Computed values

crystal  space group  system  experimental value  theory  remark  result
MoPt3Al2  P4/mmm, no. 123  -  -  AM05  -  average volume per atom 14.4 Å³/atom
ScInAl2O6  P-3m1  at 4 GPa  -  MACE-MPA-0 (machine-learned potential)  -  average volume per atom 10.7 Å³/atom
ScRhTe  F-43m, no. 216  -  -  PET-OMAD-S (machine-learned potential)  -  modulus of rigidity (Hill average) 39.37 GPa; Young's modulus (Voigt–Reuss–Hill average) 105.0 GPa; elastic constant C11 151.2 GPa; elastic constant C12 81.58 GPa; elastic constant C44 42.74 GPa; Poisson's ratio νH in the Hill approximation 0.333
Li3TlI4  Cmmm, no. 65  -  -  r2SCAN+D3(BJ)  -  average electron effective mass 0.36 m₀
ScRh3  Pm-3m, no. 221  -  -  HSE  -  average DOS within approximately ±0.2 eV of the Fermi level 0.607 states/eV per atom; mean Fermi speed 5.324 10⁵ m/s
Rh6CuNiAl4  I4/mmm, no. 139  -  -  r²SCAN  -  unit-cell parameter a 4.197 Å; c-axis length 17.71 Å; crystallographic density Dx 9.025 g/cm³; average nearest-neighbor distance ⟨dNN⟩ 2.546 Å; minimum first-shell distance around Cu 2.570 Å; maximum first-shell Cu–neighbour separation r_max 2.968 Å
V5Co  P2/m, no. 10  -  -  MACE-MPA-0 (machine-learned potential)  -  average volume per atom 12.9 Å³/atom
ScAgAlSn  Pmmm, no. 47  -  -  r²SCAN  -  electron-phonon resistivity at 300 K 11.3 μΩ-cm
CsYO2  R-3m, no. 166  -  -  GGA-PBEsol  -  θD from the mean sound velocity 361.1 K
Tl3In2Cl2Br3  Cm, no. 8  +2.4% (001) biaxial strain  -  r2SCAN+SOC  -  calculated minimum direct band gap 2.041 eV
CaMg5Bi4  P-3m1, no. 164  -  -  PET-OMAD-S (machine-learned potential)  -  formation energy -0.41 eV atom⁻¹
Ir2Hg5  C2/m  -  -  GGA-PBEsol  -  bulk modulus B0 99 GPa
MgCdGe2P4  I-4, no. 82  -  -  PET-OMat-S (machine-learned potential)  -  modulus of rigidity (Hill average) 34.34 GPa; Young's modulus (Voigt–Reuss–Hill average) 87.25 GPa; elastic constant C11 99.19 GPa; elastic constant C12 46.92 GPa; elastic constant C13 48.66 GPa; elastic constant C33 84.69 GPa
Lu2BiAsO8  C2, no. 5  -2.4% (001) biaxial strain  -  r²SCAN  -  unit-cell parameter a 7.029 Å; unit-cell edge length b 10.77 Å; c-axis length 5.025 Å; crystallographic density Dx 8.983 g/cm³; average nearest-neighbor distance ⟨dNN⟩ 1.914 Å; maximum first-shell As–neighbour separation r_max 1.729 Å
β-SeO2  -  -0.8% (001) biaxial strain  unstrained SeO2 (P42/mbc): volume = 14.65 Å³/atom (173 K, diffraction)  HSE06+D3(BJ)  -  average volume per atom 13.9 Å³/atom
LaYGaSi  Amm2  -  -  GGA-PBEsol  without LO-TO splitting  highest-frequency Γ mode without LO–TO splitting 285 cm-1
NbVPd2  P4/mmm, no. 123  -  -  MACE-MPA-0 (machine-learned potential)  -  modulus of rigidity (Hill average) 73.84 GPa; Young's modulus (Voigt–Reuss–Hill average) 195.4 GPa; elastic constant C11 228.4 GPa; elastic constant C12 175.5 GPa; elastic constant C13 132.9 GPa; elastic constant C33 320.3 GPa
Cd2AlNO2  Cmc21, no. 36  -  -  GGA-PBEsol  -  average electron effective mass 0.24 m₀
BaZrAs2  P63/mmc, no. 194  -  -  r2SCAN+SOC  -  average volume per atom 26.8 Å³/atom
Cd3Zn3SeTe5  P3m1  at 1.5 GPa  -  r2SCAN0  -  calculated band gap Eg 2.12 eV
Rh5Sn  R32  -  -  rSCAN  -  formation energy -0.11 eV atom⁻¹
CaZnGa2Al  I-4m2, no. 119  -  -  BEEF-vdW  -  average DOS within approximately ±0.2 eV of the Fermi level 0.221 states/eV per atom; modulus of rigidity (Hill average) 41.60 GPa; Young's modulus (Voigt–Reuss–Hill average) 99.71 GPa; elastic constant C11 108.5 GPa; elastic constant C12 21.20 GPa; elastic constant C13 26.75 GPa
CdGaSbS  R3m, no. 160  -  -  PET-OMAD-S (machine-learned potential)  -  modulus of rigidity (Hill average) 21.54 GPa; Young's modulus (Voigt–Reuss–Hill average) 56.73 GPa; elastic constant C11 87.60 GPa; elastic constant C12 36.46 GPa; elastic constant C13 30.95 GPa; elastic constant C33 92.93 GPa
Lu2RuP  Amm2  -  -  HSE  -  formation energy -1.04 eV atom⁻¹